Computed values

r2SCAN+U+rVV10 predicts that trigonal Ni3Ge2O5(OH)4 (space group P31m) has a vertical distance between the top and bottom atoms of a layer of 5.39 Å, a layer strain upon isolation from the bulk of 0.0 %, a bulk interlayer spacing of 7.35 Å and a closest interlayer contact distance of 1.94 Å.

hybrid DFT (HSE06) gives trigonal BiSiTe3 (space group P-31m) a calculated electronic band gap of a single layer of 1.98 eV.

r2SCAN with HSE06 band edges gives the O_F defect in orthorhombic Ba3HfF10 (space group Cmcm) (8g (0.16, 0.6, 0.25), in the defect's most favourable growth limit) an E_f(q = +3, E_F = E_VBM) of -1.71 eV, an E_f(q = +2, E_F = E_VBM) of -1.58 eV, an E_f(q = +1, E_F = E_VBM) of -0.27 eV, an E_f(q = 0, E_F = E_VBM) of 1.86 eV and an E_f(q = -1, E_F = E_VBM) of 5.91 eV.

r2SCAN with HSE06 band edges gives the Mo_i defect in orthorhombic Mg3MoN4 (space group Pmn21) (at the chemical potentials of the host's decomposition phases) (remark: further charges may be stable) a defect formation energy E^f for a mid-gap Fermi level of 5.19 eV.

hybrid DFT (HSE06) gives the V_Se defect in orthorhombic HgCd3Se4 (space group Pmn21) (Wyckoff site 2a, x = 0, y = 0.83, z = 0.13) (remark: further charges may be stable) a (0/2+) transition level above the valence band of 0.87 eV and a (0/2+) transition level below the conduction band of 0.27 eV.

DD-RSH-CAM predicts that the V_O defect in monoclinic Bi6MgO8(SO4)2 (space group C2) (at (0, 0.28, 0.5) on the 2b Wyckoff position) (remark: further charges may be stable) has a (0/2+) transition level above the valence band of 3.32 eV and a (0/2+) transition level below the conduction band of 2.04 eV.

r2SCAN with HSE06 band edges predicts that the Pm_Cd defect in orthorhombic Cd3ZnO4 (space group Pmn21) (2a site (0, 0.16, 0), most favorable growth conditions for the defect) (remark: further charges may be stable; Its formation energy is below zero at every Fermi level, so either the crystal takes up this defect in bulk, or a competing phase that would limit it isn't listed) has a defect formation energy E^f for a mid-gap Fermi level of -1.18 eV.

DFT (r2SCAN) gives the (010) surface plane of orthorhombic LiCa2Si3 (space group Pnnm) (terminated by Li over Ca) a surface formation energy of 0.50 J/m2.

DFT (r2SCAN) gives γ-Si3N4 (space group Fd-3m) a formation energy from the elements of -1.12 eV/atom. In experiments on it, the formation enthalpy is -776 kJ/mol (powder, oxide melt drop solution calorimetry).

r2SCAN+rVV10 predicts that the (01-12) surface plane of trigonal Bi2Se (space group P-3m1) (terminated by Se over Bi) has a vacuum work function of 4.21 eV.

DFT (r2SCAN) predicts that the (11-20) surface plane of hexagonal La10Si8O3 (space group P6/mmm) (terminated by half a plane of Si over 2 La) has a vacuum work function of 3.10 eV.

DFT (r2SCAN) predicts that a dilute Ag dopant in tetragonal TiAl3 (space group I4/mmm) (remark: it replaces Al) has an E_sol at the solubility limit of 0.34 eV and a solute misfit volume of 2.3 Å³ per solute atom.

r2SCAN+rVV10 with HSE06 band edges predicts that the Tb_Cd defect in orthorhombic MgCdTe2 (space group Pmc21) (remark: 4f levels left out) has a (−/+) transition level above the valence band of 2.17 eV and a (−/+) transition level below the conduction band of 0.24 eV.

r2SCAN+rVV10 with HSE06 band edges gives Fe on Ga's site in Ag2Ga2TeSe3 (space group C2) (in the growth that favours it most) an E_f(q = +1, E_F = E_VBM) of 0.56 eV, an E_f(q = 0, E_F = E_VBM) of 0.33 eV, an E_f(q = -1, E_F = E_VBM) of 1.27 eV and an E_f(q = -2, E_F = E_VBM) of 3.52 eV.

r2SCAN with HSE06 band edges predicts that the Zr_La defect in monoclinic LaNbO4 (remark: further charges may be stable) has a (0/+) donor level above the valence band of 4.31 eV and a (0/+) donor level below the conduction band of 1.05 eV.

DFT (r2SCAN) predicts that the (10-10) surface plane of trigonal Ni2Pt7 (space group P-31m) (terminated by NiPt2 over 3 Pt) has a sphere-integrated magnetic moment of the topmost nickel atoms of 1.27 μ_B.

DFT (r2SCAN) predicts that the (001) surface of Cu4In3AlSe8 (space group P1) (ending in Cu over Se, from the bulk band edges) has a CBM depth below vacuum of 4.77 eV.

r2SCAN with HSE06 band edges gives In vacancy in InSbO4 (space group P21/c) a (+/2+) double donor level above the valence band of 0.64 eV, a (+/2+) double donor level below the conduction band of 2.10 eV, a (0/+) donor level above the valence band of 1.27 eV, a (0/+) donor level below the conduction band of 1.47 eV, a (−/0) acceptor level above the valence band of 1.43 eV and a (−/0) acceptor level below the conduction band of 1.30 eV.

DFT (r2SCAN) gives the (01-15) surface plane of rhombohedral SrCa2V2O8 (space group R-3) (terminated by O over O and O, from the bulk band edges) a CBM depth below vacuum of 3.50 eV.

r2SCAN with HSE06 band edges predicts that the Li_Ca defect in orthorhombic BaCaGa4O8 (space group Imm2) has a number of unpaired electrons in the +1 charge state of 0.00, a number of unpaired electrons in the 0 charge state of 1 and a number of unpaired electrons in the -1 charge state of 0.00.

r2SCAN with HSE06 band edges predicts that the O_i defect in tetragonal HoAsO4 (space group I41/amd) (remark: 4f levels left out) has a (+/2+) double donor level above the valence band of 0.34 eV, a (+/2+) double donor level below the conduction band of 5.74 eV, a (0/+) donor level above the valence band of 1.39 eV, a (0/+) donor level below the conduction band of 4.68 eV, a (−/0) acceptor level above the valence band of 3.10 eV and a (−/0) acceptor level below the conduction band of 2.97 eV.

r2SCAN with HSE06 band edges gives the V_Zn defect in orthorhombic Zn7P10 (space group Fdd2) (at (0.11, 0.29, 0.67) on the 16b Wyckoff position) (remark: further charges may be stable) a full width at half maximum of the emission band at 300 K for electron capture at charge -1 of 0.34 eV.

DFT (r2SCAN) predicts that the (103) surface plane of tetragonal NbN (space group I41md) (terminated by N over NbN, from the bulk band edges) has a VBM depth below vacuum of 3.97 eV.

r2SCAN+rVV10 predicts that trigonal BiSeAt (space group P3m1) has a vertical distance between the top and bottom atoms of a layer of 3.71 Å, a layer strain upon isolation from the bulk of -0.2 %, a bulk interlayer spacing of 6.81 Å and a closest interlayer contact distance of 3.96 Å.

DFT (r2SCAN) gives the (010) surface plane of monoclinic Sr2LuIrO6 (space group P21/c) (terminated by O over O) a vacuum work function of 4.33 eV.

hybrid DFT (HSE06) predicts that the H_i defect in double perovskite Ba2ScTaO6 (space group Fm-3m) has a (−/+) transition level above the valence band of 4.18 eV and a (−/+) transition level below the conduction band of 0.48 eV.

r2SCAN+rVV10 predicts that the (001) surface plane of monoclinic CaIn3Bi4 (space group C2/m) (terminated by In over Bi) has a vacuum work function of 4.11 eV.

r2SCAN with HSE06 band edges predicts that the Mg_Zn defect in orthorhombic Mg2ZnO3 (space group Cmc21) (defect formation energy minimized over growth conditions) has an E_f(q = 0, E_F = E_VBM) of 0.16 eV.

hybrid DFT (HSE06) gives the N_Se defect in tetragonal CdZn3Se4 (space group P-4m2) (Wyckoff position 2g (0, 0.5, 0.62)) a (−/0) acceptor level above the valence band of 0.10 eV and a (−/0) acceptor level below the conduction band of 2.01 eV.

DD-RSH-CAM gives the V_Se defect in orthorhombic Cu2MgSiSe2S2 (space group Fmm2) a (0/2+) transition level above the valence band of 0.55 eV and a (0/2+) transition level below the conduction band of 2.45 eV.

hybrid DFT (HSE06) predicts that a chemically disordered alloy of MgSiP0.233As1.767 (space group I-42d) has a band gap from the valence band maximum to the conduction band edge near k = (0.1, 0, 1) of 2.16 eV.

r2SCAN+rVV10 gives the (100) surface plane of B1 PbSe (terminated by PbSe over PbSe) a surface formation energy of 0.38 J/m2.